Simulation summary

Crystal, Symmetry, Case, experiment, Method, Remark, Result
RuNi₂Si₆(001) slab, "Immm, No. 71", d_slab = 11.7 Å, -, r2SCAN, -, E_vac − E_F 5.03 eV
Hg2SSe, P3m1, "neutral Se vacancy, 36-atom cell", -, PBE, -, mean outward NN displacement Δr around the defect 0.537 angstrom; maximum host-atom displacement 0.579 angstrom
SnGeO₄, "Pmn2₁, No. 31", "neutral V(O) (next to 2 Ge and 1 Sn), pure-element reservoirs, 24-atom supercell", -, MACE-MPA-0 (machine-learned potential), -, E_form 4.29 eV
Al₆P₄SbAs, "Cm, No. 8", -, -, PBE+D3(BJ), -, energy relative to the composition-weighted average of Al₃P₂As and Al₃P₂Sb in their Imm2 forms 5.219 meV per atom
CsPbBr₃ (cesium lead tribromide), "I4/mcm, No. 140", "(100) face, d_slab = 16.2 Å", -, PBEsol, -, surface energy σ 0.13 J/m^2
InAl₄(110) slab, "I4/mmm, No. 139", d_slab = 8.5 Å, -, PET-OMat-S (machine-learned potential), -, surface energy σ 0.60 J/m^2
MgRuSn₄, "I4/mcm, No. 140", "Zn(Mg), 1 in every 4 substituted", -, r2SCAN, doubtful: it includes the strain energy of another functional's geometry, substitution energy E_sub 0.62 eV
VSe₂ (vanadium diselenide), "P3̄m1, No. 164", "two-dimensional (2D) nanosheet, layer count 1", "VSe2 (P-3m1): work function 5 eV (film, 1 layer, 300 K, synchrotron photoemission)", r²SCAN+rVV10, -, E_vac − E_F 5.17 eV
ZrHfO4, I-4m2, "(100) surface, 6.0 Å film", -, PBEsol, -, calculated bandgap 3.56 eV
BaAgO₂, -, "thin (001)-oriented layer, around 9 Å in thickness, indices relative to the ordered structure's axes, outermost Ba exchanged for K", -, HSEsol, -, calculated bandgap 0.00 eV
LiF (lithium fluoride), "I4/mmm, No. 139", "Cd(Li), 1-in-16 doping, with +0.5% equibiaxial strain parallel to (001)", -, LDA, doubtful: it includes the strain energy of another functional's geometry, substitution energy E_sub 6.72 eV
wurtzite tin carbide(112̄0) slab, "P6₃mc, No. 186", H-terminated 3.5 Å slab, -, LDA, -, electron affinity 2.00 eV
GeBi₂Te₄, "R3̄m, No. 166", "two-dimensional (2D) nanosheet, N = 2 layers", -, rev-vdW-DF2, -, electron affinity 4.42 eV
NaYbS₂, "R3̄m, No. 166", "neutral Hᵢ, 28 atoms/cell", undoped NaYbS2 (R-3m): band gap 2.7 eV (optical absorption), PBEsol, 4f levels left out; 4f moments left out, calculated maximum gap around the Fermi energy 1.075 eV; calculated electronic gap between occupied and empty levels 0.383 eV
Hf₄AgCu(100) slab, "C2/m, No. 12", d_slab = 22.7 Å, -, PBEsol, -, ⟨d_NN⟩ 2.845 angstrom; z_max − z_min of the slab's atomic positions 20.55 angstrom; closest atom–atom distance 2.756 angstrom
ZrMoSeTe₃, "Pm, No. 6", -, -, rev-vdW-DF2, -, enthalpy of formation -0.57 eV/atom
PbCdTe₂, "R3̄m, No. 166", -, -, LDA, -, electronic density of states near the Fermi level (within about 0.2 eV) 0.165 states/eV per atom; mean Fermi velocity ⟨v_F⟩ 5.235 10⁵ m/s
orthorhombic ZnSb, Pbca, "(010) surface, 11.5 Å film", -, PBE0@PBE, -, electron affinity 3.57 eV
Ga₃NAs₂(100) slab, "Imm2, No. 44", d_slab = 3.8 Å, -, LDA, -, ionization potential 5.54 eV
WCrSi₄(010) slab, "C2/m, No. 12", d_slab = 9.4 Å, -, PBE, doubtful, electronic density of states near the Fermi level (within about 0.2 eV) 0.643 states/eV per atom
TaWS₄, -, "Cl(S) (next to 1 Ta and 2 W) in a sheet, Cl doping level: 6.25%", -, revPBE, doubtful, E_vac − E_F 5.65 eV
Al₆P₃SbAs₂, "Pm, No. 6", -, -, PET-MAD-S 1.6 (machine-learned potential), -, average volume per atom 22.7 Å^3/atom
L10 PdPt(110) slab, -, d_slab = 5.8 Å, -, r2SCAN, -, calculated bandgap 0.00 eV
CdHg₄ZnSe₆(010) slab, "Cm, No. 8", d_slab = 6.4 Å, -, PBEsol, -, surface energy σ 0.24 J/m^2